Computed values

BeZnSe2 (R3m) by r²SCAN → volume 20 Å³ per atom
hexagonal MoP, -0.8% [0001] uniaxial strain by PW91 → volume 15 Å³ per atom; vs expt.: unstrained MoP (P-6m2): volume = 14.35 Å³/atom (diffraction)
NaNCO (R3m), at 2 GPa by r²SCAN → volume 13 Å³ per atom; vs expt.: NaNCO (R3m) at ambient pressure: volume = 13.93 Å³/atom (diffraction)
L12 AgPt$_3$ (Pm$\bar{3}$m) by EAM (force field) → volume 15 Å³ per atom; vs expt.: volume = 14.83 Å³/atom (diffraction)
alpha-quartz GeO$_2$ (P3$_2$21) by PET-OMat-S (machine-learned potential) → volume 14 Å³ per atom; vs expt.: volume = 13.53 Å³/atom (diffraction)
ScAlN2 (P3m1), -4.5% biaxial strain in the (0001) plane by PET-OMat-S (machine-learned potential) → volume 12 Å³ per atom
ordered Cd$_{0.5}$Zn$_{0.5}$Te (P3m1) by rSCAN → volume 32 Å³ per atom
Pt$_2$Al$_3$ (P$\bar{3}$m1), at 20 GPa by PBE → volume 15 Å³ per atom
HfNbC$_2$ (P4/mmm) by optB86b-vdW → volume 12 Å³ per atom
Cu3Au-type Pt$_3$In, -1% biaxial strain parallel to (001) by vdW-DF-C09 → volume 16 Å³ per atom; vs expt.: unstrained Pt3In (Pm-3m): volume = 15.86 Å³/atom (diffraction)
cubic BN, -1.5% [110] uniaxial strain by PBE → volume 6 Å³ per atom; vs expt.: unstrained BN (F-43m): volume = 5.91 Å³/atom (diffraction)
C15 HfNi$_2$ (Fd$\bar{3}$m) by LDA → volume 13 Å³ per atom; vs expt.: volume = 13.72 Å³/atom (diffraction)
B2 RhAl (Pm$\bar{3}$m), at 4.5 GPa by PET-OMAD-S (machine-learned potential) → volume 13 Å³ per atom
NiSn$_2$ (P$\bar{3}$m1) by r²SCAN → volume 20 Å³ per atom
NiSe$_2$ (Pa$\bar{3}$) by PET-OMAD-S (machine-learned potential) → volume 17 Å³ per atom; vs expt.: volume = 17.67 Å³/atom (diffraction)
WVN (R3m) by PBE → volume 11 Å³ per atom
PtS (P42/mmc), -0.75% uniaxial strain along [001] by PBE → volume 19 Å³ per atom; vs expt.: unstrained PtS (P42/mmc): volume = 18.36 Å³/atom (diffraction)
ordered InSb$_{0.75}$P$_{0.25}$ (P$\bar{4}$3m) by SCAN → volume 32 Å³ per atom
SrPb (Cmcm) by LAK → volume 39 Å³ per atom; vs expt.: volume = 35.66 Å³/atom (diffraction)
ordered Si$_{0.5}$Ge$_{0.25}$Sn$_{0.25}$ (Fmm2), -0.5% [010] uniaxial strain by PBEsol → volume 25 Å³ per atom
InCu (P4/nmm) by MACE-MPA-0 (machine-learned potential) → volume 18 Å³ per atom
B1 ScN by PBEsol → volume 11 Å³ per atom; vs expt.: volume = 11.39 Å³/atom (diffraction)
Cu (Fm-3m) by SCAN → volume 11 Å³ per atom; vs expt.: volume = 11.79 Å³/atom (293 K, diffraction)
tetragonal SiS2 (I-42d), -4.5% biaxial strain in the (001) plane by PBE → volume 22 Å³ per atom; vs expt.: unstrained SiS2 (I-42d): volume = 21.34 Å³/atom (diffraction)
MgCuO2 (R3m) by LDA → volume 11 Å³ per atom
hexagonal NiSe (P63/mmc) by MACE-MPA-0 (machine-learned potential) → volume 16 Å³ per atom; vs expt.: volume = 15.55 Å³/atom (diffraction)
cubic Li$_3$Bi by PET-OMAD-S (machine-learned potential) → volume 18 Å³ per atom
rock-salt PbSe (Fm-3m) by PBEsol → volume 28 Å³ per atom; vs expt.: volume = 28.71 Å³/atom (diffraction)
hcp Zn (P6$_3$/mmc), +1.2% [11$\bar{2}$0] uniaxial strain by r²SCAN (remark: doubtful: the k-mesh, or the interpolation on it, may be too coarse) → volume 14 Å³ per atom; vs expt.: unstrained Zn (P63/mmc): volume = 15.21 Å³/atom (diffraction)
ordered Mg$_{0.75}$Zn$_{0.25}$O (I4/mmm), +1.2% biaxial strain parallel to (001) by PET-OMAD-S+D3(BJ) (machine-learned potential) → volume 9 Å³ per atom
MgCu$_2$Ge (Fm$\bar{3}$m) by AM05 → volume 14 Å³ per atom
NbCu$_2$Ir (P4/mmm) by PBE → volume 14 Å³ per atom